D019 Zr<sub>3</sub>Al, (0001) surface plane, film 5.0 angstroms in thickness by rSCAN => theoretical energy band gap 0.00 eV [measured: bulk Zr3Al (Pm-3m): band gap 0 eV (a metal, no gap)]
AlSb, (110) surface plane, film 4.4 angstroms in thickness by DFT-PBEsol => theoretical energy band gap 1.35 eV [measured: bulk AlSb (F-43m): band gap 1.6 eV]